Al3GaN2AsP in Cm; PBEsol; calculated band gap E_g 0.00 eV
eta-AuSn₄ in No. 68; HISS; calculated band gap E_g 0.00 eV
CaMgVI6 in P312; LDA; calculated band gap E_g 1.04 eV
ScPd₂Si₂ in No. 139; HISS; calculated band gap E_g 0.00 eV
Co₂ZrGe₂ in No. 139, +1.6% biaxial strain in the (110) plane; HSE06; calculated band gap E_g 0.00 eV
MgAg₂SnSSe₃ in No. 8; M06-2X; calculated band gap E_g 3.69 eV
Zn₂SnSiSb₄ in No. 82; GW (G₀W₀@HSE06); calculated band gap E_g 0.98 eV
Hg₄CdS₅ in No. 160; PBEsol; calculated band gap E_g 0.00 eV
LaScGa₂ in No. 123, -0.5% uniaxial strain along [001]; optB88-vdW; calculated band gap E_g 0.00 eV
anti-NiAs-type NbN, +1.6% uniaxial strain along [0001]; HSE06; calculated band gap E_g 0.00 eV [observed: unstrained NbN (Fm-3m): band gap 0 eV (a metal, no gap)]
BaAgO₄ in No. 2; LC-ωPBE; calculated band gap E_g 7.78 eV
CaSc2O4 in Fd-3m; r2SCAN0; calculated band gap E_g 6.70 eV
TiSi₂C₃ in No. 156; RS-DDH; calculated band gap E_g 1.79 eV
Pb₂AlTaO₆ in No. 123; PBEsol; calculated band gap E_g 1.41 eV
Ta₃Mo₅ in No. 115; HSE06; calculated band gap E_g 0.00 eV
half-Heusler LuPdBi; PBEsol+U+SOC; calculated band gap E_g 0.00 eV
Rh₃Zn in No. 47; BEEF-vdW; calculated band gap E_g 0.00 eV
TiSiO₄ in No. 216, -1.5% biaxial strain in the (001) plane; PBEsol; calculated band gap E_g 4.09 eV
alpha-Li₂O, -1.5% biaxial strain in the (110) plane; HSE06; calculated band gap E_g 6.65 eV [observed: unstrained Li2O (Fm-3m): band gap 8.0 eV (single crystal)]
Ag₂ZnSiSe₂S₂ in No. 7; SCAN; calculated band gap E_g 1.37 eV
AlB₃As₄ in No. 160; HSE06; calculated band gap E_g 0.77 eV
CaV₂O₆ in No. 12; HSE06; calculated band gap E_g 4.50 eV
YRuSi in No. 129; LDA; calculated band gap E_g 0.00 eV
InAlPSb in No. 160; vdW-DF-C09; calculated band gap E_g 0.00 eV
CaGeBr₄ in No. 12, on the lattice of CaGeCl4; HSE06; calculated band gap E_g 3.13 eV
perovskite RbCaH₃; GW (G₀W₀@HSE06); calculated band gap E_g 6.36 eV
Au₄AgSn₃ in No. 25; LDA; calculated band gap E_g 0.00 eV
Nb₄CN₃ in No. 6; HISS+SOC; calculated band gap E_g 0.00 eV
Ba₄CuZn in No. 123, on the lattice of Ba4AgZn; vdW-DF-cx; calculated band gap E_g 0.00 eV
Ca₂CdSeO₆ in No. 148; B3LYP; calculated band gap E_g 3.47 eV
quaternary Heusler MnCoNiSn in F-43m, +1% biaxial strain in the (001) plane; HSE06; calculated band gap E_g 0.00 eV
FrLaS₂ in No. 194, on the lattice of FrLuS2; HSEsol; calculated band gap E_g 2.82 eV